- MgP2SnS6 [C2], 2D form, 2L: r2SCAN+rVV10 hole mass (harmonic mean over directions) 0.868 m_e
- Nb2MoN3 [Cmcm], (100) surface, film thickness 13.1 Å: LDA surface energy 2.89 J/m2
- ordered Cd0.25Zn0.75S [Amm2], (010) surface, film thickness 4.7 Å: GGA-PBEsol mean distance to the nearest neighbour 2.286 Å, distance between the film's outermost nuclei 3.783 Å, shortest distance between two atoms 2.257 Å
- Co2NiFe [P4/mmm]: LDA (remark: doubtful: it includes the strain energy of another functional's geometry) energy of mixing from Ni3Fe and Co3Fe in the Pm-3m structure 9.951 meV/atom
- BiNbO4 [Pnna]: HSE06@PBE calculated widest gap near the Fermi level 4.529 eV, calculated gap between filled and empty levels 4.529 eV [experimental value: band gap 3.08 eV (powder, diffuse reflectance)]
- AuAg3 [Pmmn], (001) surface, film thickness 5.0 Å: GGA-PBEsol surface energy 1.01 J/m2
- ordered Sc0.6Al0.4N [I4/mmm], O substituting for N (O(N)) (next to 4 Al and 2 Sc), x_O = 20%: GGA-PBE calculated widest gap near the Fermi level 0.793 eV, calculated gap between filled and empty levels 0.000 eV
- ZrTiO4 [P21/m], (010) surface, 7.2 Å film: LDA ionization potential 7.37 eV
- BaMnAu2 [P4/mmm], (110) surface, film thickness 4.9 Å: RPBE work function 2.47 eV
- MgGa2SnN4 [Pm]: PBE+D3(BJ) calculated band gap 0.98 eV
- orthorhombic Cu2GeSe3 [Imm2]: PBE+D3(BJ) calculated band gap 0.00 eV [experimental value: band gap 0.78 eV (direct)]
- ordered Mg0.5Zn0.5Se [R3m]: GGA-PBEsol formation energy -0.92 eV/atom
- YSc3Si6N8O6 [Cm]: GGA-PBEsol mean distance from Y to its 9 nearest neighbours 2.528 Å, mean distance from Sc to its 9 nearest neighbours 2.458 Å
- Zr2CN [P4/mmm]: GGA-PBEsol density of states within about 0.4 eV of the Fermi level 0.240 states/eV per atom
- AuZnGa [P-62m], (10-10) surface, film thickness 6.3 Å: GGA-PBEsol surface energy 0.92 J/m2
- GeCr2SiTe6 [R3], sheet, 1 layer: LDA electron affinity 4.92 eV
- ordered InP0.25Sb0.75 [Pmm2], neutral In-on-P antisite defect (In(P)), 32-atom simulation cell: GGA-PBE mean outward shift of the defect site's first shell of neighbours 0.191 Å, largest shift of a host atom 0.294 Å
- ZrCl3 [P63/mcm], Hf substituting for Zr, 25% Hf: vdW-DF-cx density of states within about 0.4 eV of the Fermi level 0.295 states/eV per atom
- MnPdGe [P-62m], (10-10) surface, film thickness 10.0 Å: GGA-PBE (remark: doubtful: it includes the strain energy of another functional's geometry) surface energy 1.20 J/m2
- Fe2CoAg [Pmmm]: GGA-PBEsol (remark: doubtful: it includes the strain energy of another functional's geometry) formation energy 0.28 eV/atom
- In5GaSe6, neutral In vacancy (V(In)) (site 4 of 5) in a sheet, 36-atom simulation cell: HSE electron affinity 5.83 eV
- Zr6CoAl2 [P-62m]: MACE-MPA-0 (machine-learned potential) volume 20.0 Å³/atom
- SnGe2Te3 [Cm], (010) surface, film thickness 8.5 Å: GGA-PBEsol surface energy 0.30 J/m2
- ordered Al0.75In0.25 [I4/mmm], (100) surface, film thickness 8.4 Å: GGA-PBEsol surface energy 0.78 J/m2